First-principles data

According to rev-vdW-DF2, Ti<sub>3</sub>S<sub>5</sub>Se (space group R3) has a computed bandgap energy of 0.00 eV.

At the RS-DDH level, PbZnS<sub>2</sub>O<sub>8</sub> (space group P-3) shows a computed E<sub>g</sub> (direct) of 7.724 eV.

At the HSE06 level, ordered In<sub>0.5</sub>Ga<sub>0.5</sub>P<sub>0.25</sub>As<sub>0.75</sub> (space group Cmm2) shows an atomic volume of 24.9 Å^3/atom.

At the PET-OMat-S (machine-learned potential) level, PbSnTe2 (space group Pmmm) shows an E<sub>f</sub> of -0.35 eV atom⁻¹.

According to HSE06, GaIn2AlN4 (space group I4/mmm) (remark: doubtful) has a computed bandgap energy of 0.62 eV.

According to optB86b-vdW+SOC, PuGe<sub>2</sub> (space group C2/c) (+2.25% uniaxial strain along [001]) has a max. atomic spin moment m<sub>s</sub> of 4.643 Bohr magnetons and a largest absolute orbital contribution to an atom's magnetic moment of 2.391 Bohr magnetons.

According to Stillinger-Weber (force field), trigonal Cd6SSeTe4 (space group P3m1) has a compression modulus of 47 GPa.

According to GGA-PBEsol, ScU<sub>3</sub>Cu<sub>8</sub>Si<sub>8</sub> (space group I4mm) (+3% biaxial strain in the (001) plane) has a lattice parameter a of 5.758 angstrom, a unit cell dimension c of 18.50 angstrom, a crystallographic density D<sub>x</sub> of 8.079 g/cm3, a mean nearest-neighbour (NN) spacing of 2.453 angstrom, a shortest Cu–X distance (X in the first shell) of 2.249 angstrom and a maximum first-shell Cu–neighbour separation r<sub>max</sub> of 2.389 angstrom.

According to r²SCAN+D3(BJ), Sc<sub>2</sub>Si<sub>4</sub>O<sub>11</sub> (space group P-1) has an average electron effective mass of 1.62 m0.

At the CHGNet 0.3.0 (machine-learned potential) level, FeCo<sub>7</sub> (space group Fm-3m) shows an atomic volume of 10.9 Å^3/atom.

At the GGA-PBEsol level, NpI3 (space group P63/m) (remark: not the ground state) shows a max. atomic spin moment m<sub>s</sub> of 3.868 Bohr magnetons.

According to r²SCAN, Ta6MoW4Ru (space group Imm2) has a lattice parameter a of 4.545 angstrom, a lattice parameter b of 6.429 angstrom, a unit cell dimension c of 13.61 angstrom, a crystallographic density D<sub>x</sub> of 16.85 g/cm3 and a mean nearest-neighbour (NN) spacing of 2.775 angstrom.

According to r²SCAN, WMoRe2Te8 (space group Imm2) (remark: doubtful: the average over energy may be far from the value at the Fermi level itself, and can even change the other way) has an electronic DOS in a window of about ±0.4 eV centered on the Fermi energy of 0.529 states/eV per atom.

At the GGA-PBEsol level, ordered Hf<sub>0.5</sub>Zr<sub>0.5</sub>TiFeRu (space group P-4m2) (remark: without LO-TO splitting) shows a highest Γ-point phonon frequency of 320 cm-1.

According to GGA-PBEsol, MnGe (space group P6/mmm) (spins ferromagnetic) has an E<sub>f</sub> of -0.17 eV atom⁻¹.

According to TM, Fe3CoPt2 (space group P2/m) (-3.6% biaxial strain in the (010) plane) has an electronic DOS in a window of about ±0.2 eV centered on the Fermi energy of 0.509 states/eV per atom, a spin polarisation of the electronic states near the Fermi level of -43.33 % and a max. atomic spin moment m<sub>s</sub> of 2.849 Bohr magnetons.

According to SevenNet-0+D3(BJ) (machine-learned potential), Al<sub>3</sub>PAs<sub>2</sub> (space group I-4m2) has a second-order elastic constant C<sub>44</sub> of 41.67 GPa, a Poisson's ratio ν<sub>H</sub> in the Hill approximation of 0.323, an empirical Vickers hardness estimate of 4.981 GPa, a speed of sound (longitudinal, polycrystalline) of 6.176 km/s, a polycrystalline transverse sound velocity of 3.155 km/s and an elastic Debye temperature θ<sub>D</sub> of 376.4 K.

According to HSE06, PdPtB (space group Pmn21) has an electronic DOS in a window of about ±0.4 eV centered on the Fermi energy of 0.199 states/eV per atom.

At the GGA-PBEsol level, Al$_{4}$Ru$_{2}$PtCo (space group P4mm, #99) (using the CoPtNi$_{2}$Al$_{4}$ cell parameters) shows a mean nearest-neighbour (NN) spacing of 2.483 angstrom and an average of the 8 shortest interatomic distances from the Ru site of 2.512 angstrom.

According to LDA, ZrCo<sub>5</sub> (space group F-43m) (-1.2% uniaxial strain along [111]) has an atomic volume of 11.6 Å^3/atom.

According to TM, TiSe<sub>2</sub> (space group R3m) (at 0.5 GPa) has an electronic DOS in a window of about ±0.2 eV centered on the Fermi energy of 0.548 states/eV per atom and a mean carrier speed at the Fermi energy of 1.804 10⁵ m/s.

According to HSE12s, CS<sub>2</sub> (space group P4<sub>2</sub>/mnm) has a computed E<sub>g</sub> (direct) of 3.834 eV.

At the HISS level, ordered Ga<sub>0.5</sub>Al<sub>0.5</sub>Se<sub>0.875</sub>S<sub>0.125</sub> (space group P3m1) (+4.5% biaxial strain in the (0001) plane, other dimensions held) shows a computed bandgap energy of 1.37 eV.

At the LDA level, Hf3TiSe5Te3 (space group P3m1) shows an electronic DOS in a window of about ±0.4 eV centered on the Fermi energy of 0.305 states/eV per atom.

At the r²SCAN+D3(BJ) level, C<sub>20</sub>H<sub>17</sub>N<sub>3</sub>O<sub>3</sub> (space group P1) (at 0.5 GPa) shows an atomic volume of 9.0 Å^3/atom. In experiments on C20H17N3O3 (P1) at ambient pressure, the volume is 10.45 Å³/atom (293 K, diffraction).

According to HSE06, Mg<sub>2</sub>RhAl<sub>3</sub> (space group R-3m) (at 15 GPa) has an atomic volume of 14.8 Å^3/atom.

According to GGA-PBEsol, In3AlN3Sb (space group Pm) (on the lattice of Ga3AlN3Sb) has an electronic DOS in a window of about ±0.2 eV centered on the Fermi energy of 0.236 states/eV per atom.

According to optB86b-vdW, Mg<sub>2</sub>OS (space group Pmmn) (remark: doubtful: it includes the strain energy of another functional's geometry) has an E<sub>f</sub> of -2.25 eV atom⁻¹.

According to LDA, K2CdSiTe4 (space group Fmm2) (+0.75% biaxial strain in the (010) plane) has a computed E<sub>g</sub> (direct) of 0.798 eV.

According to vdW-DF, BaLa<sub>2</sub>FeS<sub>5</sub> (space group I4/mcm) (spins ferromagnetic) has a max. atomic spin moment m<sub>s</sub> of 3.149 Bohr magnetons.

According to MACE-MPA-0 (machine-learned potential), SrPtO<sub>3</sub> (space group Imma) has an E<sub>f</sub> of -1.59 eV atom⁻¹.

According to r²SCAN, Sc<sub>5</sub>Ta<sub>4</sub>S (space group I4/mmm) has an E<sub>f</sub> of -0.34 eV atom⁻¹.